DFT results

HSE06@PBE predicts that the (110) ordered Sn0.5Si0.5C surface (No. 122) (10.1 Å slab) has an electron affinity of 4.39 eV.
PBE gives the (11-20) Hg2AsI surface (No. 160) (8.9 Å slab) an electron affinity of 3.76 eV.
PBE gives the (100) Si2CGe surface (No. 31) (8.1 Å slab) an electron affinity of 4.71 eV.
WC gives the (010) surface of ZnSnAsP (Cc) (4.1 Å film) an electron affinity of 4.15 eV.
r²SCAN+rVV10 gives a sheet of InSbSeTe2 (R3m) (1 layer) (remark: doubtful) an electron affinity of 4.36 eV.
HSE06@PBE predicts that the (11-20) MgSiN2 surface (No. 156) (9.3 Å slab) has an electron affinity of 2.54 eV.
optB86b-vdW predicts that the (001) RuPdSi2 surface (No. 4) (4.7 Å slab) has an electron affinity of 4.85 eV.
HSEsol gives the (10-10) WTeO6 surface (No. 148) (7.3 Å slab) an electron affinity of 6.65 eV.
PBE+D4 predicts that a two-dimensional crystal of AlCl3 (No. 12) (3 monolayers) has an electron affinity of 2.70 eV.
LDA predicts that the (100) Li3GaAl2O6 surface (No. 12) (4.3 Å slab) has an electron affinity of 2.56 eV.
r²SCAN gives the (100) InGa2Sb3 surface (No. 119) (8.8 Å slab) an electron affinity of 3.98 eV.
PBE+D3(BJ) predicts that the (010) monoclinic Ga2Se3 surface (11.7 Å slab) has an electron affinity of 3.97 eV.
PBE0@PBE gives the (11-20) C3Si surface (No. 160) (5.7 Å slab) an electron affinity of 4.02 eV.
Measurements on SiO2 (amorphous) find an electron affinity of 0.9 eV (300 K, approximate). PBEsol gives the (110) surface of orthorhombic tridymite (SiO2) (No. 20) (13.1 Å slab) an electron affinity of 4.74 eV.
In experiments on WS2 (R3m), the electron affinity is 3.62 eV (film, 1 layer, inverse photoemission with UPS). optB88-vdW predicts that a two-dimensional crystal of WS2 (No. 194) (2 monolayers) has an electron affinity of 4.13 eV.
LDA predicts that the (001) KSbS2 surface (No. 15) (8.8 Å slab) has an electron affinity of 3.77 eV.
PBEsol gives the (110) ordered Sc0.8In0.2N surface (No. 12) (12.1 Å slab) an electron affinity of 3.04 eV.
BLYP predicts that the (010) GaAl2N3 surface (No. 44) (14.1 Å slab) has an electron affinity of 3.04 eV.
LDA predicts that the (10-10) Sn3STe2 surface (No. 164) (7.5 Å slab) has an electron affinity of 4.71 eV.
LDA predicts that the (010) ordered ZnS0.75Se0.25 surface (No. 8) (7.7 Å slab) has an electron affinity of 3.63 eV.
LDA gives the (11-20) PbSnO2 surface (No. 160) (7.6 Å slab) an electron affinity of 3.62 eV.
Experimentally, SnO2 (P42/mnm) has an electron affinity of 4.8 eV. PBE gives the (100) surface of rutile SnO2 (P42/mnm) (7.2 Å film) an electron affinity of 6.38 eV.
PBEsol predicts that the (11-20) surface of AlBSb2 (R3m) (8.0 Å film) has an electron affinity of 4.44 eV.
PBE+D3(BJ) gives a two-dimensional crystal of Sb2Se2Te (No. 160) (3 monolayers) (remark: doubtful) an electron affinity of 5.29 eV.
Measurements on AlAs (F-43m) find an electron affinity of 3.5 eV (approximate value). PBE+D3(BJ) gives the (10-10) wurtzite AlAs surface (No. 186) (3.4 Å slab) an electron affinity of 2.96 eV.
In the lab, the (110) surface of GaAs (F-43m) shows an electron affinity of 4.07 eV (single crystal, (110) face, photoelectric threshold minus gap). HSE06@PBE gives the (110) cubic GaAs surface (8.0 Å slab) an electron affinity of 3.74 eV.
PBEsol+D3(BJ) predicts that the (11-20) GaAlO3 surface (No. 161) (7.3 Å slab) has an electron affinity of 4.81 eV.
SCAN gives a two-dimensional crystal of CdCl2 (No. 166) (3 monolayers) an electron affinity of 4.06 eV.
PBE0@PBE gives the (100) ordered Si0.5Ge0.5 surface (No. 119) (3.9-Å-thick slab passivated with hydrogen) an electron affinity of 2.27 eV.
PBE gives the (11-20) YAlO3 surface (No. 167) (5.3 Å slab) an electron affinity of 2.30 eV.
PBEsol gives the (100) surface of ZrTiO4 (C2) (9.7 Å film) an electron affinity of 4.53 eV.
HSE06@PBE gives a two-dimensional crystal of ordered In0.5Ga0.5S (No. 186) (2 monolayers) (remark: doubtful) an electron affinity of 3.94 eV.